DFT results

formula  space group  method  ΔE_f [eV/atom]  lab value
perovskite NdRhO3  Pnma  r2SCAN meta-GGA  -2.4  -
AgIn3As2Se2  P-4m2  r2SCAN meta-GGA  -0.5  -
AuV2S4  Imm2  r2SCAN meta-GGA  -0.9  -
La5SbTe4  I4/m  r²SCAN+rVV10  -1.8  -
barium nickelate  P63cm  HSEsol  -1.8  -
Nb2CAs MAX phase  -  r2SCAN meta-GGA  -0.8  -
Ca2BiScO6  P21/c  HSE06 hybrid DFT  -2.5  -
CaAg2  Imma  r2SCAN meta-GGA  -0.3  formation enthalpy = -72.31 kJ/mol (KHg2 type, solution calorimetry)
GaSnSb  I4mm  r²SCAN+rVV10  0.2  -
CsErZnTe3  Cmcm  r2SCAN meta-GGA  -1.3  -
TiNbO4  Cmmm  r2SCAN meta-GGA  -3.0  -
indium gallium zinc oxide  R3m  HSE06 hybrid DFT  -1.7  -
Ca2Sb2O7  Imma  r2SCAN meta-GGA  -2.4  -
Li3BS3  Pnma  r2SCAN meta-GGA  -1.2  -
GaAl3As4  P-43m  r2SCAN meta-GGA  -0.6  -
KCaBiCl6  P21  HSE06 hybrid DFT  -1.8  -
CdZnSe2  P-4m2  r2SCAN meta-GGA  -0.8  -
AgHgAsO4  Fdd2  r²SCAN+rVV10  -0.9  -
MgHg2Te3  Cc  r²SCAN+rVV10  -0.4  -
V3W2O12  Pbcn  r²SCAN+U  -2.3  -
Hf2TiN  Immm  r2SCAN meta-GGA  -1.0  -
RbSnH  P21/m  r²SCAN+rVV10  -0.3  -
ThAsS  P4/nmm  rev-vdW-DF2  -1.6  -
HfCr2  P63/mmc  r2SCAN meta-GGA  0.1  -
V2BC  Cmcm  DFT (PBEsol)  -0.7  -
Ta3Zn3N  Fd-3m  r2SCAN meta-GGA  -0.5  -
ZrSnTe4  Cmc21  HSE06+D3  -0.7  -
Bi2GeTe4  R-3m  vdW-DF3-opt2  -0.2  formation enthalpy = -114 kJ/mol
strontium diazenide  I4/mmm  r²SCAN+rVV10  -0.7  -
Sc2TaCo3  Cmmm  r2SCAN meta-GGA  -0.3  -
HgSi8S  R3m  r²SCAN+rVV10  -0.1  -
La4Pt3  R-3c  r2SCAN meta-GGA  -1.1  -